First-principles data

MnAl2HfO6 in R3
functional: MACE-MPA-0 (machine-learned potential)
remark: not the ground state
elastic modulus C44: 73.97 GPa
ν_VRH: 0.290
polycrystalline longitudinal sound velocity: 6.807 km/s
polycrystalline transverse sound velocity: 3.702 km/s
elastic Debye temperature θD: 562.8 K

Ag2CuPbSe4 in I-4
functional: optB88-vdW
calculated VBM–CBM gap: 0.0 eV

MgAg2Zn6 in C2/m
functional: HSE06
remark: doubtful: it includes the strain energy of another functional's geometry
formation enthalpy: 0.0 eV atom⁻¹

Co3PdPt2 in Amm2, spins alternating (010) planes
functional: GGA-PBEsol
average DOS within approximately ±0.4 eV of the Fermi level: 1.383 states/eV per atom
highest spin moment of any atom: 1.938 Bohr magnetons

Mn2CoPb in F-43m
functional: GGA-PBEsol
highest spin moment of any atom: 3.047 Bohr magnetons

chalcostibite CuSbS2 in Pnma, -3.6% uniaxial strain along [010]
functional: GGA-PBEsol
volume: 20 A^3/atom
measured: unstrained CuSbS2 (Pnma): volume = 20.70 Å³/atom (diffraction)

Co3Pt4Cu5 in P3m1
functional: HSE12s
remark: doubtful: the cell isn't fully relaxed
volume: 14 A^3/atom

YTiF6 in Fm-3m, -0.5% biaxial strain in the (110) plane
functional: HSE06
total magnetic moment per atom: 0.1 μB/atom

Y4LuP5 in I4/m
functional: GGA-PBEsol
reflectivity at 589 nm: 37.78 %
589 nm refractive index: 3.137
extinction coefficient κ (λ = 589 nm): 1.748
193 nm refractive index: 1.854
extinction coefficient κ (λ = 193 nm): 2.262

Ir2RhAl4 in R-3m
functional: HSE06
formation enthalpy: -1.1 eV atom⁻¹

C24H15BiF6O8S8 in P-1
functional: HISS+SOC
calculated Eg (direct): 0.810 eV

SrCa2Sn4 in Immm
functional: r²SCAN
average DOS within approximately ±0.2 eV of the Fermi level: 0.397 states/eV per atom
isotropic shear modulus μ (Hill approximation): 16.11 GPa
Young's modulus (Voigt–Reuss–Hill average): 42.33 GPa
ν_VRH: 0.313
polycrystalline longitudinal sound velocity: 3.508 km/s
polycrystalline transverse sound velocity: 1.829 km/s

scheelite-type scandium vanadate, biaxially strained by +0.5% in the (001) plane
functional: HSE06
strain perpendicular to the (001) plane: -0.478 %

Hf3TiTa4Si4 in Amm2
functional: HSE06
calculated VBM–CBM gap: 0.0 eV

CCl3F3Ge in C2/m
functional: r2SCAN+D3(BJ)
volume: 22 A^3/atom

Sn6H16O4P2 in P-1, biaxially strained by +1.5% in the (100) plane
functional: HSE06+D3
calculated VBM–CBM gap: 3.5 eV